{"compound": "Sr3Sc2O5I2", "space_group": "I4/mmm", "method": "HSE", "calculated smallest valence-to-conduction band separation at the same k-point [eV]": 5.32}
{"compound": "Cs2Zn3TeS3", "space_group": "Cc", "method": "HSE", "calculated smallest valence-to-conduction band separation at the same k-point [eV]": 3.42}
{"compound": "Sc3AlO6", "space_group": "R-3", "method": "HSE", "calculated smallest valence-to-conduction band separation at the same k-point [eV]": 6.34}
{"compound": "Sr3Ho2O6", "space_group": "R-3c", "method": "HSE", "remark": "4f levels left out", "calculated smallest valence-to-conduction band separation at the same k-point [eV]": 5.13}
{"compound": "KNaPdAs2", "space_group": "Cmcm", "method": "HSE", "calculated smallest valence-to-conduction band separation at the same k-point [eV]": 1.49}
{"compound": "MgVO2", "space_group": "R-3m", "method": "HSE", "calculated smallest valence-to-conduction band separation at the same k-point [eV]": 3.44, "theoretical density [g/cm³]": 4.65}
{"compound": "B3 MgTe", "measured": "band gap = 3.6 eV; MgTe (wurtzite, P63mc): density = 3.85 g/cm³", "method": "HSE", "calculated smallest valence-to-conduction band separation at the same k-point [eV]": 3.27, "theoretical density [g/cm³]": 3.73, "energy relative to competing phases [meV atom⁻¹]": -505}
{"compound": "Sr2CrRuO6", "space_group": "Fm-3m", "method": "r²SCAN", "calculated smallest valence-to-conduction band separation at the same k-point [eV]": 0.90}
{"compound": "MnCr2O2F4", "space_group": "P42/mnm", "method": "r²SCAN+U", "calculated smallest valence-to-conduction band separation at the same k-point [eV]": 2.27}
{"compound": "Li3SbS3", "space_group": "R3c", "method": "HSE", "calculated smallest valence-to-conduction band separation at the same k-point [eV]": 3.38}
{"compound": "BaTeF8", "space_group": "I-4", "method": "HSE", "calculated smallest valence-to-conduction band separation at the same k-point [eV]": 5.26}
{"compound": "As2S3", "space_group": "R3c", "measured": "As2S3 (phase not stated): smallest direct gap = 2.8 eV (single crystal, absorption)", "method": "HSE", "calculated smallest valence-to-conduction band separation at the same k-point [eV]": 1.83}
{"compound": "In2HfWO8", "space_group": "P2", "method": "r²SCANh", "calculated smallest valence-to-conduction band separation at the same k-point [eV]": 4.18, "theoretical density [g/cm³]": 8.20, "energy relative to competing phases [meV atom⁻¹]": 2}
{"compound": "K2O2", "space_group": "Cmce", "method": "HSE", "calculated smallest valence-to-conduction band separation at the same k-point [eV]": 4.23}
{"compound": "LiGaH4", "space_group": "Cmcm", "method": "r²SCAN", "calculated smallest valence-to-conduction band separation at the same k-point [eV]": 5.60}
{"compound": "Cs2S", "space_group": "Fm-3m", "method": "HSE", "calculated smallest valence-to-conduction band separation at the same k-point [eV]": 3.47}